DFT results

SCAN predicts that tetragonal zirconium platinum nickel silicide (Zr2PtNi3Si4) in P-4m2 (remark: doubtful: it includes the strain energy of another functional's geometry) has a formation energy per atom of -1.0 eV per atom. DFT (PBEsol) gives orthorhombic C1 Cr1 N1 Ti3 in Amm2 (↑↑↓) a computed electronic band gap of 0.0 eV. DFT (LDA) gives triclinic C26H18Se2 in P-1 (at 2 GPa) (remark: doubtful) an effective mass of electrons of 5.46 m0. WC predicts that tetragonal Hf-Au compound HfAu2 in I4/mmm (at 9 GPa) (remark: without LO-TO splitting) has a highest Γ-point phonon frequency of 162 1/cm. DFT (PBEsol) predicts that monoclinic cesium potassium thallium chloride (CsK2TlCl4) in P2/m ((010)-plane biaxial strain: +1%) has a mean atomic volume of 34 A^3/atom. DFT (LDA) predicts that tetragonal Pd-Au compound Pd4Au5 in I4/mmm has a DOS within ~0.2 eV of EF of 0.550 states/eV per atom. DFT (PBEsol) gives cubic Mn-Nb-Zn compound MnNbZn4 in F-43m a magnetic moment of 0.1 Bohr magnetons per atom. DFT (LDA) predicts that orthorhombic Mg3 S2 Te1 in Immm has a formation energy per atom of -1.3 eV per atom. DFT (r2SCAN) gives HfRu2Cu in P4/mmm (at 4 GPa) a DOS within ~0.2 eV of EF of 1.036 states/eV per atom and a mean Fermi velocity ⟨vF⟩ of 3.621 10⁵ m/s. rVV10 predicts that triclinic C14H14Cl2ZnN2O in P-1 (remark: doubtful) has an effective mass of electrons of 5.94 m0. PET-OMAD-S (machine-learned potential) predicts that tetragonal Pb2 S1 Se1 in P4/mmm has a formation energy per atom of -0.5 eV per atom. PBE0 gives antiperovskite Ca3SnO a mean atomic volume of 23 A^3/atom. Experimentally, it has a volume of 22.59 Å³/atom (diffraction).